crystal & symmetry & theory & remark & magnetic moment [μB/atom] & lab value \\
\hline
O'3-NaNiO₂ & - & PBE0 & in its own antiferromagnetic order & 0.00 & - \\
orthorhombic LaNi₁₂B₆ & Cmc2₁ & r2SCAN & - & 0.00 & - \\
orthorhombic Co₂SiO₄ & Pnma & MS2 & - & 0.00 & - \\
cubic La₃Se₄ & I4̄3d & HSE06 & - & 0.00 & - \\
CsCl-type LuPd & Pm3̄m & revPBE+D3 & - & 0.00 & - \\
hexagonal Zr₅Ge₃ & P6₃/mcm & revPBE+D3 & - & 0.00 & - \\
hexagonal La₅Ge₃ & P6₃/mcm & optB88-vdW & - & 0.00 & - \\
tetragonal BaMn₂As₂ & I4/mmm & SCAN & in its own antiferromagnetic order & 0.00 & - \\
Mn3Sn & P63/mmc & optB86b-vdW & in its own antiferromagnetic order & 0.00 & - \\
CaIrO3 & Cmcm & HSEsol & in its own antiferromagnetic order & 0.00 & saturation moment per atom 0.008 μB (polycrystal, 5 K, SQUID magnetometry) \\
OsO2 & P42/mnm & r²SCANh & in its own antiferromagnetic order & 0.00 & - \\
L12 LuPt₃ & Pm3̄m & optB86b-vdW & - & 0.00 & - \\
YBCO-124 (Ba2YCu4O8) & - & r²SCAN0 & - & 0.07 & - \\
monoclinic LiCrGe₂O₆ & P2₁/c & BLYP & in its own antiferromagnetic order & 0.00 & - \\
Fe2As & P4/nmm & rVV10 & - & 1.11 & - \\
rhombohedral TiF₃ & R3̄c & revPBE & - & 0.25 & - \\
rhombohedral Cr₂(SO₄)₃ & R3̄ & revPBE & in its own antiferromagnetic order & 0.00 & - \\
cubic CeB₆ & Pm3̄m & HSE06+D3 & in its own antiferromagnetic order & 0.00 & - \\
hcp Dy & P63/mmc & rev-vdW-DF2 & 4f moments left out & 0.00 & saturation moment per atom 10.2 μB (extrapolated to 0 K) \\
Heusler Ni2TiGa & Fm-3m & r2SCAN & - & 0.00 & - \\
hexagonal Sc₃In & - & vdW-DF-cx & - & 0.35 & saturation moment per atom 0.038 μB (approximate) \\
tetragonal EuSe₂ & I4/mcm & vdW-DF-cx & in its own antiferromagnetic order & 0.00 & saturation moment per atom 2.333 μB (tetragonal, single crystal, in a saturating field, 2 K, isothermal magnetisation) \\
CuAl2-type Zr₂Ni & - & r²SCAN-L & - & 0.00 & - \\
B19 TiPd & Pmma & rev-vdW-DF2 & - & 0.00 & - \\